Calculated properties

AlN2P [C2/m]
functional: LDA
formation energy: -0.83 eV atom⁻¹

AlB2-type B2Zr
functional: PBE
formation energy: -1.02 eV atom⁻¹
measured: formation enthalpy -73.8 kcal/mol (298 K)

As2GaLa [P3m1], at a pressure of 4 GPa
functional: vdW-DF-C09
cell volume per atom: 27.9 Å^3/atom

ordered Zr0.75Ti0.25O2 [P-4m2]
functional: SevenNet-0+D3(BJ) (machine-learned potential)
formation energy: -3.27 eV atom⁻¹

NbSi6VW [P2], -0.8% strain applied along the [001] axis
functional: PBE
longest Nb bond length in the first coordination shell: 2.725 Å
average transverse strain: 0.138 %

ordered Na0.5Li0.5I3O8 [P-4], (100) in-plane biaxial strain of -0.8%
functional: PET-OMat-S (machine-learned potential)
remark: doubtful: the cells may differ in a second way, such as a distortion that only some of them made, so their differences needn't come from the stated change
energy difference ΔE with respect to the unstrained lattice: -0.991 meV per atom
average in-plane stress (tensile positive): -0.232 GPa

Ta2MoN3 [P-6m2], at 4 GPa
functional: r2SCAN
remark: doubtful: the average over energy may be far from the value at the Fermi level itself, and can even change the other way
density of electronic states g(E) within roughly 0.2 eV on either side of the Fermi level: 0.377 states/eV per atom

KNbSe3 [R3m]
functional: PBE
formation energy: -0.88 eV atom⁻¹

FeNi3 [R-3m], (0001) in-plane biaxial strain of +1.5%
functional: PW91
density of electronic states g(E) within roughly 0.2 eV on either side of the Fermi level: 1.182 states/eV per atom
Fermi-surface average of v_F: 2.745 10⁵ m/s
spin polarization near the Fermi level: -71.56 %
max. atomic spin moment m_s: 2.632 Bohr magnetons
measured: unstrained FeNi3 (Cu3Au type (L1_2), Pm-3m): ordered moment 2.97 μB (for Fe, 298 K, neutron diffraction and magnetization)

As2FeRbZr [I-4m2], (001)-layered antiferromagnetic order
functional: PBE
density of electronic states g(E) within roughly 0.4 eV on either side of the Fermi level: 0.492 states/eV per atom
max. atomic spin moment m_s: 2.942 Bohr magnetons

ordered Cd0.2Zn0.8Te [I-4m2], +1% strain applied along the [001] axis
functional: LDA
average transverse strain: -0.371 %

Pa3Sb4 [I-43d], +0.5% strain applied along the [110] axis
functional: r2SCAN
density of electronic states g(E) within roughly 0.4 eV on either side of the Fermi level: 2.242 states/eV per atom
energy difference ΔE with respect to the unstrained lattice: 0.257 meV per atom
uniaxial tensile stress (negative in compression): 0.546 GPa

H6Na3O7P [R3]
functional: PBE
crystallographic density D_x: 2.268 g/cm3
average nearest-neighbor distance: 1.403 Å
lattice parameter along the a axis: 8.475 Å
unit-cell parameter c: 7.699 Å
average of the 4 shortest interatomic distances from the P site: 1.566 Å

Ag2H8SiZn [P3m1]
functional: r²SCAN+D3(BJ)
formation energy: 0.40 eV atom⁻¹

RuSi [P2_13], using the CoSi cell parameters
functional: PBE
VRH shear modulus G: 193.6 GPa
polycrystalline Young's modulus (Hill): 516.9 GPa
single-crystal elastic constant C11: 765.0 GPa
single-crystal elastic constant C12: 400.6 GPa
single-crystal elastic constant C44: 201.6 GPa

ORbTeY [Pmm2]
functional: r2SCAN
electron effective mass m*: 0.41 m0

CGeSi4 [P3m1], (0001) in-plane biaxial strain of -2%
functional: LDA
density of electronic states g(E) within roughly 0.2 eV on either side of the Fermi level: 0.163 states/eV per atom

L10 PtPd [P4/mmm]
functional: PBE
density of electronic states g(E) within roughly 0.2 eV on either side of the Fermi level: 1.778 states/eV per atom

ordered In0.5Ga0.5N [P3m1], biaxially strained by +3% in the (11-20) plane, cell otherwise fixed
functional: PBE
energy difference ΔE with respect to the unstrained lattice: 23.98 meV per atom
average in-plane stress (tensile positive): 8.781 GPa

Ag4CaPSb [R3m]
functional: PBEsol
formation energy: -0.27 eV atom⁻¹

C2NbTi [R-3m]
functional: PET-OMAD-S (machine-learned potential)
cell volume per atom: 10.5 Å^3/atom

Ba2PdO3 [Immm]
functional: r2SCAN
lattice parameter along the a axis: 3.844 Å
b lattice parameter: 4.104 Å
unit-cell parameter c: 13.31 Å
crystallographic density D_x: 6.784 g/cm3
average nearest-neighbor distance: 2.258 Å
minimum first-shell distance around Pd: 2.052 Å
measured: a = 3.836, b = 4.08, c = 13.335 Å (diffraction, on the paper's own axes)

Al3Cu2Ir [Fmm2]
functional: r²SCAN+rVV10
density of electronic states g(E) within roughly 0.2 eV on either side of the Fermi level: 0.305 states/eV per atom

AlTa [R-3m]
functional: PBE
cell volume per atom: 17.4 Å^3/atom

CHfNTi [P4/mmm], (001) in-plane biaxial strain of +1%
functional: PET-OMat-S (machine-learned potential)
frequency of the lowest Γ-point optical mode (negative values denote imaginary frequencies): 219.5 cm⁻¹

ordered Al0.5Ga0.5P0.75As0.25 [Pm], +1.6% strain applied along the [100] axis
functional: r²SCAN+D4
calculated bandgap: 1.45 eV

IrO8RuSr4 [C2/m]
functional: SevenNet-0 (machine-learned potential)
cell volume per atom: 14.2 Å^3/atom

AsTi [Fm-3m]
functional: r2SCAN
cell volume per atom: 17.3 Å^3/atom

CaLaFe3O7 [Cmm2]
functional: PBE+U
cell volume per atom: 14.6 Å^3/atom

HfLaNaO6Zr [F-43m]
functional: r2SCAN
cell volume per atom: 13.8 Å^3/atom

CdI2-type Se2Sn
functional: r²SCAN+rVV10
cell volume per atom: 26.4 Å^3/atom
measured: volume 25.64 Å³/atom (diffraction)

GeLi3 [Fm-3m]
functional: PBEsol
remark: doubtful
average nearest-neighbor distance: 2.686 Å
lattice parameter along the a axis: 6.203 Å
average of the 8 shortest interatomic distances from the Ge site: 2.686 Å